First-principles data

orthorhombic BIT (space group Aea2, orthorhombic) was studied in HSE06, where its theoretical Eg (direct) equals 4.32 eV, its theoretical band-gap energy (incl. SOC) equals 3.55 eV and its theoretical minimum direct band gap with spin-orbit coupling equals 3.97 eV. In the lab, it shows a band gap of 3.33 eV (orthorhombic layered perovskite (Aurivillius), powder, UV-vis diffuse reflectance spectroscopy).

Within r²SCAN, K₂O₅Rb₂Sb₂ (space group Cm, monoclinic) is found to have a hole effective mass mh* at 16° from [001] of 4.5 m_e, a hole eff. mass (16° from bc-plane normal) of 8.8 m_e and a hole effective mass along [010] of 12 m_e.

Within r2SCAN+rVV10, BiMg₂Sn (space group P1, triclinic) is found to have a tin 5s occupation number per atom of 1.6, an occupied Sn 5s band center relative to the Fermi level of -7.57 eV, a tin 5p occupation number per atom of 3.3, an occupied Sn 5p band center relative to the Fermi level of -2.67 eV, a bismuth 6s occupation number per atom of 1.9 and an occupied Bi 6s band center relative to the Fermi level of -11.29 eV.

ScNiRhIr (space group Pmmm) was studied in r²SCAN, where its compression modulus equals 209 GPa.

Within r²SCAN, Ni15PdAl4 (space group P4/mmm) is found to have a ρ × λ (worst axis) of 21.5 ×10⁻¹⁶ Ω m² and a current spin polarization of 19 %.

P₂Pd₂Zr (space group P3̄m1, trigonal) was studied in r²SCAN, where its ε2^inter(0.5 eV) equals 28, its ε2^inter(0.75 eV) equals 11, its ε2^inter(1 eV) equals 8.5, its ε2^inter(1.25 eV) equals 11, its ε2^inter(1.5 eV) equals 14 and its ε2^inter(2 eV) equals 14.

Within HSE06, LaLiN₄Th₂ (space group Cmcm, orthorhombic) is found to have a theoretical band gap of 1.57 eV.

Within r²SCAN, AuLa₂Zn₃ (space group Pmm2, orthorhombic) is found to have an ε2^inter(3 eV) of 6.2 and an ε2^inter(5 eV) of 7.1.

AlInZr₆ (space group Pm3̄, cubic) was studied in r²SCAN, where its ε2^inter(0.5 eV) equals 118, its ε2^inter(0.75 eV) equals 66, its ε2^inter(1 eV) equals 50, its ε2^inter(1.25 eV) equals 43, its ε2^inter(1.5 eV) equals 27 and its ε2^inter(2 eV) equals 23.

Within r2SCAN + SOC, C₁₄H₁₄O₇Zn (space group P2₁, monoclinic) is found to have a magnitude of the valence-band spin splitting of 0.00 meV and a spin-orbit-induced spin splitting in the conduction band of 0.00 meV.

Within r²SCAN, Cu₃Pt₄Sb (space group I4/mmm, tetragonal) is found to have a shear modulus μ of 59.2 GPa, a Young's modulus of 162 GPa, a Poisson's ratio of 0.37, a mass density of 15.6 g cm⁻³, a bulk modulus B of 203 GPa and a universal elastic anisotropy index of 0.62.

Br₄Cs₂I₂Pd (space group I4/mmm, tetragonal) was studied in r2SCAN+rVV10, where its electron DOS mass mde equals 0.51 m_e, its Nc at 300 K equals 9e+18 per cm³, its gap to the next-higher conduction band equals 0.74 eV, its effective mass of a hole (m*h) equals 1.1 m_e, its DOS effective mass m*_DOS (holes) equals 4.2 m_e and its Nv at 300 K equals 2.2e+20 per cm³.

DySe₆Tl₃Y₂ (space group C2/m, monoclinic) was studied in HSE06 (remark: 4f levels left out), where its theoretical band gap equals 1.74 eV.

Within r2SCAN+U, CeCrO₆Zr (space group P4₂nm, tetragonal) is found to have a mean Bader basin volume V_Bader of Ce of 15.5 Å3, a mean Bader basin volume V_Bader of Cr of 7.0 Å3, a mean Bader basin volume V_Bader of Zr of 10.3 Å3 and a mean Bader basin volume V_Bader of O of 13.3 Å3.

CCsN₅ (space group P2₁/c, monoclinic) was studied in r²SCAN, where its avg. Bader charge (Cs) equals 0.90 e, its avg. Bader charge (C) equals 1.44 e and its avg. Bader charge (N) equals -0.47 e.

Tl3V2Cl7 (space group Cmmm) was studied in r2SCAN+U+rVV10, where its mean atomic volume equals 24.9 Å3/atom.

scheelite gadolinium orthotantalate was studied in r²SCAN, where its heat of formation equals -3.50 eV/atom.

SrCu2Ga3 (space group P6/mmm) was studied in r²SCAN, where its ε2^inter(3 eV) equals 9.8 and its ε2^inter(5 eV) equals 6.8.

Within r²SCAN, YScPt6 (space group P4/mmm) is found to have an avg. Bader charge (Y) of 1.79 e, an avg. Bader charge (Sc) of 1.72 e and an avg. Bader charge (Pt) of -0.59 e.

Within r²SCAN, Al₂VZn (space group P4/mmm, tetragonal) is found to have a V 3d PDOS at EF (states/eV/V atom) of 0.89, a Zn 3d PDOS at EF (states/eV/Zn atom) of 0.008 and an Al 3p PDOS at EF (states/eV/Al atom) of 0.13.

Cr₃Cu₂S₈Ta (space group Pm, monoclinic) was studied in r²SCAN, where its copper 3d occupation number per atom equals 9.7, its occupied Cu 3d band center relative to the Fermi level equals -2.27 eV, its chromium 3d occupation number per atom equals 4.8, its occupied Cr 3d band center relative to the Fermi level equals -2.65 eV, its tantalum 5d occupation number per atom equals 3.6 and its sulfur 3p occupation number per atom equals 4.6.

MgMoNi₆ (space group P4/mmm, tetragonal) was studied in r²SCAN, where its minimum Mo–Ni interatomic distance equals 2.50 Å, its first-neighbor distance r(Ni–Ni) equals 2.50 Å and its minimum Mg–Ni interatomic distance equals 2.54 Å.

The 193Ir Mössbauer parameters of Ba₂Ir₃RhSb₄ (space group P4̄m2, tetragonal) was studied in r²SCAN, where its ⟨δ⟩ relative to Ir metal equals -0.35 mm/s.

Within r²SCAN, B₂NiPt₃ (space group C2/m, monoclinic) is found to have a N(EF) including spin-orbit coupling of 0.30 per eV per atom and an atomization energy per atom with SOC of 5.66 eV/atom.

KScGeS4 (space group P21/m) was studied in r2SCAN+rVV10, where its avg. Bader charge (K) equals 0.85 e, its avg. Bader charge (Sc) equals 1.89 e, its avg. Bader charge (Ge) equals 1.42 e and its avg. Bader charge (S) equals -1.04 e.

Within r²SCAN, CInY₂ (space group P6₃/mmc, hexagonal) is found to have a bare Drude plasma energy of 3.43 eV, a smallest principal Drude plasma energy ħω_p of 0.72 eV, a lowest bulk plasmon energy of 12.36 eV, a solar-weighted absorptance of an optically thick sample of 50 %, a luminous transmittance T_lum for a 10 nm thin film of 42 % and a width of the hyperbolic region of 0.30 eV.

Cd₂MgS₃ (space group Cmc2₁, orthorhombic) was studied in r²SCAN, where its compression modulus equals 60 GPa.

Within r²SCAN, Ga₂LaNiPt (space group P4/nmm, tetragonal) is found to have a platinum 5d occupation number per atom of 8.9, an occupied Pt 5d band center relative to the Fermi level of -3.66 eV, a gallium 4s occupation number per atom of 1.2, an occupied Ga 4s band center relative to the Fermi level of -6.60 eV, a gallium 4p occupation number per atom of 2.2 and an occupied Ga 4p band center relative to the Fermi level of -3.01 eV.

Cu₂Y₃Zn (space group P3̄m1, trigonal) was studied in r²SCAN, where its ε2^inter(3 eV) equals 8.3 and its ε2^inter(5 eV) equals 7.2.

AmS₃Tl₃ (space group P2₁/m, monoclinic) was studied in HSE06, where its theoretical Eg (direct) equals 1.55 eV.

Within r²SCAN, Co₂MnV (space group P4/mmm, tetragonal) is found to have a ρ × λ (worst axis) of 14.5 ×10⁻¹⁶ Ω m² and a current spin polarization of -45 %.

Within r²SCAN, Cr5Se6S2 (space group P-3m1) is found to have a mean atomic volume of 19.9 Å3/atom.